DFT results

WMoS2Se2 (Cm) / optB88-vdW / reciprocal of the direction-averaged inverse hole effective mass 0.797 m0
Li2Si2O5 (Ccc2, orthorhombic) / LDA / volume per atom 11.0 Å³/atom; vs lab value: volume = 11.23 Å³/atom (293 K, diffraction)
HfZrO4 (010) (Pmmn, orthorhombic), film 7.2 angstroms in thickness / HSE06@PBE / calculated smallest direct gap 5.531 eV
VNbC2 (11-20) (P-6m2, hexagonal), film 9.1 angstroms in thickness / r²SCAN (remark: doubtful: it includes the strain energy of another functional's geometry) / specific surface energy 2.99 J m⁻²
AgCuSn (I4/mmm, tetragonal), point defect Au_Cu, 25% Au-doped / r²SCAN / lattice parameter along the a axis 4.231 angstrom / c 12.80 angstrom / ⟨dNN⟩ (dopant site, 12-fold coordination) 2.876 angstrom / relative variation of the volume per atom 3.700 %
Ni5Pd3Si2Ge6 (Pm, monoclinic) / optB86b-vdW / DOS within ~0.4 eV of EF 0.321 states/eV per atom
rosiaite-type CaSb2O6 (11-20), film 5.3 angstroms in thickness / PBE / ionization potential 7.15 eV
α-MnSO4 / r²SCAN / lattice parameter along the a axis 5.280 angstrom / lattice parameter b 8.050 angstrom / theoretical density 3.480 g/cm^3 / average nearest-neighbour interatomic distance 1.577 angstrom / mean bond length at the S site for 4-fold coordination 1.477 angstrom; vs lab value: a = 5.267, b = 8.046, c = 6.848 Å (diffraction, on the paper's own axes), density = 3.46 g/cm³ (α, X-ray density, from lattice constants)